Compound & Space group & experimental value & Theory & Bulk modulus B [GPa] \\
\hline
AgPS & Pnma & - & SevenNet-0 (machine-learned potential) & 36 \\
Sc5P4O & I4 & - & MACE-MPA-0 (machine-learned potential) & 82 \\
NiAgCu4 & P-3m1 & - & EAM (force field) & 118 \\
HfZr5VSb2 & Amm2 & - & DFT-r2SCAN & 111 \\
CrIrGa2 & Fm-3m & - & DFT-PBEsol & 176 \\
BaLaSr2Zn & Cmcm & - & SevenNet-l3i5 (machine-learned potential) & 18 \\
PtNi6 & R-3m & - & PET-OMat-S (machine-learned potential) & 209 \\
SrPt3Ga2 & P6/mmm & - & DFT-r2SCAN & 142 \\
Zr2Pt2AlBi & I-42d & - & DFT-PBEsol & 137 \\
NiAu2Zn3 & P4/mmm & - & DFT-r2SCAN & 143 \\
TaIrRh & P6_3/mmc & - & PET-OMAD-S (machine-learned potential) & 295 \\
wurtzite mercury selenide & - & HgSe (F-43m): bulk modulus 48.3 GPa & DFT-r2SCAN & 50 \\
InGa3As2Sb2 & Fmm2 & - & PET-MAD-S 1.6 (machine-learned potential) & 53 \\
Ca6Pd5Ag & Cmmm & - & DFT-PBEsol & 60 \\
Ti6Mo2Al3Co & Cmmm & - & PET-OMat-S (machine-learned potential) & 129 \\
LaGa2Ge2 & P-3m1 & - & PET-OMat-S (machine-learned potential) & 59 \\
GaAl2PSb2 & Imm2 & - & DFT-HSE06 & 64 \\
Ni2AuCu & P4mm & - & DFT-PBEsol & 192 \\
BaScAgSe3 & P21/m & - & PET-OMat-S+D3(BJ) (machine-learned potential) & 49 \\
LiZrCu3Au & R3m & - & MACE-MPA-0 (machine-learned potential) & 109 \\
V4Co4SiGe3 & P-43m & - & DFT-PBEsol & 199 \\
Ag8Ge & I4/mmm & - & DFT-PBEsol & 115 \\
scheelite calcium tungstate & - & bulk modulus 74 GPa (scheelite, powder, ADXRD in diamond-anvil cell) & MACE-MPA-0 (machine-learned potential) & 69 \\
CdBeZnHgTe4 & I-4 & - & DFT-r2SCAN & 47 \\
ScZr2Zn5 & I4/mmm & - & DFT-PBEsol & 103 \\
Y2RuNi & P4/mmm & - & SevenNet-0 (machine-learned potential) & 106 \\
AgInS2 (silver indium sulfide) & C2/m & AgInS2 (chalcopyrite, I-42d): bulk modulus 54.1 GPa & DFT-PBEsol & 62 \\
Hf2CoNi6 & C2/m & - & DFT-PBEsol & 212 \\
CuGaSnSiO6 & R3 & - & MACE-MPA-0 (machine-learned potential) & 169 \\
InSe (indium monoselenide) & Cm & InSe (3-layer polytype, R3m): bulk modulus 35 GPa (ultrasonic measurement) & vdW-DF2 & 21 \\
Zr4PdAu & P4/mmm & - & DFT-PBEsol & 134 \\
La2TeH4 & R-3m & - & DFT-PBEsol & 69 \\